{"formula": "scheelite-type SrMoO4", "sg": "No. 88", "xc": "PBE+D3", "longitudinal sound velocity [km/s]": 4.95, "shear wave velocity [km/s]": 2.69, "Debye temperature [K]": 362, "experiment": "longitudinal speed of sound 5.106 km/s (298 K, Hill average from single-crystal elastic constants, ultrasonic pulse), transverse speed of sound 2.83 km/s (298 K, Hill average from single-crystal elastic constants, ultrasonic pulse), Debye temperature 373 K (calorimetric, relaxation calorimetry)"}
{"formula": "pyrochlore Nd2Zr2O7", "xc": "vdW-DF-cx", "longitudinal sound velocity [km/s]": 6.78, "shear wave velocity [km/s]": 3.77, "Debye temperature [K]": 521, "experiment": "Debye temperature 514 K (pyrochlore, powder, calorimetric, heat capacity)"}
{"formula": "Nb3Au", "sg": "Pm-3n", "xc": "rev-vdW-DF2", "longitudinal sound velocity [km/s]": 4.97, "shear wave velocity [km/s]": 2.38, "Debye temperature [K]": 296, "experiment": "Debye temperature 280 K (A15, calorimetric)"}
{"formula": "body-centered cubic K", "xc": "GGA-PBEsol", "longitudinal sound velocity [km/s]": 2.45, "shear wave velocity [km/s]": 1.20, "Debye temperature [K]": 90.4, "experiment": "longitudinal speed of sound 2600 m/s, transverse speed of sound 1230 m/s (bcc), Debye temperature 99 K (calorimetric, average over temperature range)"}
{"formula": "B1 AgBr", "xc": "LDA", "longitudinal sound velocity [km/s]": 3.34, "shear wave velocity [km/s]": 1.31, "Debye temperature [K]": 154, "experiment": "longitudinal speed of sound 2.9 km/s, Debye temperature 140 K (calorimetric, fit at T near theta/2)"}
{"formula": "huntite-type YAl3(BO3)4", "xc": "revTPSS", "longitudinal sound velocity [km/s]": 9.07, "shear wave velocity [km/s]": 4.74, "Debye temperature [K]": 746, "experiment": "Debye temperature 820 K (calorimetric, approximate value, from 1.5-25 K data, specific heat)"}
{"formula": "LuCoC2", "sg": "Amm2", "xc": "BEEF-vdW", "longitudinal sound velocity [km/s]": 5.66, "shear wave velocity [km/s]": 3.23, "Debye temperature [K]": 468, "experiment": "Debye temperature 444 K (orthorhombic CeNiC2-type, calorimetric, low temperature specific heat)"}
{"formula": "herzenbergite (SnS)", "xc": "LAK", "longitudinal sound velocity [km/s]": 2.89, "shear wave velocity [km/s]": 1.70, "Debye temperature [K]": 179, "experiment": "longitudinal speed of sound 3715 m/s (ultrasonic pulse echo), transverse speed of sound 1701 m/s (ultrasonic pulse echo), Debye temperature 270 K (orthorhombic, 80 K)"}
{"formula": "hcp Dy", "sg": "No. 194", "xc": "rVV10", "longitudinal sound velocity [km/s]": 3.00, "shear wave velocity [km/s]": 1.72, "Debye temperature [K]": 180, "experiment": "longitudinal speed of sound 2960 m/s (hcp, 293 K), transverse speed of sound 1.7 km/s, Debye temperature 186 K"}
{"formula": "CrB-type NbB", "xc": "PBE+D3", "longitudinal sound velocity [km/s]": 8.57, "shear wave velocity [km/s]": 5.29, "Debye temperature [K]": 776, "experiment": "Debye temperature 566 K (0 K)"}
{"formula": "hcp Re", "sg": "No. 194", "xc": "r²SCAN", "longitudinal sound velocity [km/s]": 5.48, "shear wave velocity [km/s]": 2.94, "Debye temperature [K]": 398, "experiment": "longitudinal speed of sound 5.3 km/s (polycrystal), transverse speed of sound 2.89 km/s (ultrasonic), Debye temperature 416 K (compiled low-temperature limit)"}
{"formula": "cubic Mg2Ge", "xc": "AM05", "longitudinal sound velocity [km/s]": 5.97, "shear wave velocity [km/s]": 3.77, "Debye temperature [K]": 443, "experiment": "Debye temperature 492 K (single crystal, from elastic constants)"}
{"formula": "B33 ZrNi", "sg": "No. 63", "xc": "r2SCAN+rVV10", "longitudinal sound velocity [km/s]": 5.18, "shear wave velocity [km/s]": 2.27, "Debye temperature [K]": 294, "experiment": "Debye temperature 270 K (CrB type)"}
{"formula": "ThCr2Si2-type BaPd2As2", "sg": "I4/mmm", "xc": "RPBE", "longitudinal sound velocity [km/s]": 3.61, "shear wave velocity [km/s]": 2.01, "Debye temperature [K]": 234, "experiment": "BaPd2As2 (ThCr2Si2-type tetragonal, I4/mmm): Debye temperature 137 K (single crystal, calorimetric, specific heat)"}
{"formula": "Rh", "xc": "OFR2", "longitudinal sound velocity [km/s]": 6.40, "shear wave velocity [km/s]": 3.65, "Debye temperature [K]": 504, "experiment": "longitudinal speed of sound 6 km/s (polycrystal), transverse speed of sound 3465 m/s (polycrystal, 293 K), Debye temperature 480 K (fcc)"}
{"formula": "LaCoGe3", "sg": "No. 107", "xc": "RPBE", "longitudinal sound velocity [km/s]": 4.68, "shear wave velocity [km/s]": 2.68, "Debye temperature [K]": 329}
{"formula": "CaF2", "sg": "Fm-3m", "xc": "SCAN", "longitudinal sound velocity [km/s]": 6.84, "shear wave velocity [km/s]": 3.70, "Debye temperature [K]": 517, "experiment": "longitudinal speed of sound 6.68 km/s (fluorite, isotropic polycrystal average), transverse speed of sound 3.62 km/s (fluorite, isotropic polycrystal average), Debye temperature 474 K (representative value)"}
{"formula": "fcc Ca", "sg": "Fm-3m", "xc": "rev-vdW-DF2", "longitudinal sound velocity [km/s]": 4.06, "shear wave velocity [km/s]": 2.12, "Debye temperature [K]": 201, "experiment": "longitudinal speed of sound 4180 m/s (α (Cu type, fcc)), transverse speed of sound 2210 m/s (α (Cu type, fcc)), Debye temperature 225 K (calorimetric, from data between half the Debye temperature and the Debye temperature)"}
{"formula": "hawleyite (CdS)", "xc": "AM05", "longitudinal sound velocity [km/s]": 4.16, "shear wave velocity [km/s]": 1.98, "Debye temperature [K]": 224, "experiment": "CdS (P63mc): transverse speed of sound 1.8 km/s (300 K); CdS (wurtzite, P63mc): longitudinal speed of sound 4.24 km/s, Debye temperature 215 K (calorimetric, low-temperature limit)"}
{"formula": "EuIr2Si2", "sg": "No. 139", "xc": "revPBE", "longitudinal sound velocity [km/s]": 4.78, "shear wave velocity [km/s]": 2.89, "Debye temperature [K]": 365, "experiment": "Debye temperature 270 K (single crystal, calorimetric, low-temperature specific heat)"}
{"formula": "Ba4Ag3Ge20", "sg": "No. 223", "xc": "GGA-PBE", "longitudinal sound velocity [km/s]": 3.70, "shear wave velocity [km/s]": 1.88, "Debye temperature [K]": 215, "experiment": "Debye temperature 231 K (type-I clathrate, diffraction, powder XRD ADPs)"}
{"formula": "GaP", "xc": "r²SCAN", "longitudinal sound velocity [km/s]": 6.31, "experiment": "longitudinal speed of sound 6.32 km/s (298 K)"}
{"formula": "Ti2AlC MAX phase", "sg": "P63/mmc", "xc": "r²SCAN", "longitudinal sound velocity [km/s]": 8.78, "shear wave velocity [km/s]": 5.53, "Debye temperature [K]": 754, "experiment": "longitudinal speed of sound 8500 m/s, or 8.5 km/s (211 MAX phase), transverse speed of sound 5.298 km/s (polycrystal, ultrasonic speeds of sound), Debye temperature 746 K (211 MAX phase, calorimetric)"}
{"formula": "corundum-type Ti2O3", "sg": "No. 167", "xc": "SCAN", "longitudinal sound velocity [km/s]": 8.81, "shear wave velocity [km/s]": 4.52, "Debye temperature [K]": 693, "experiment": "longitudinal speed of sound 8.523 km/s (α-Al2O3 type, 300 K, Hill average of single-crystal constants, ultrasonic pulse), transverse speed of sound 4.529 km/s (α-Al2O3 type, 300 K, Hill average of single-crystal constants, ultrasonic pulse), Debye temperature 674 K (corundum, calorimetric)"}